CrF8Sb (Cmcm)
functional: r²SCAN+U
V/N: 15 Å³ per atom

CsF12Ni4 (R3), transition: Curie
functional: r²SCAN+U fit to orders, Monte Carlo
Curie temperature from exchange parameters fitted to energies of magnetic configurations: 163 K

Ge2LaNi2 (I4/mmm)
functional: r2SCAN
V/N: 17 Å³ per atom

bismuth thiochloride (P21/m)
functional: r²SCAN+rVV10
V/N: 26 Å³ per atom
lab value: BiSCl (Pnma): volume = 25.79 Å³/atom (diffraction)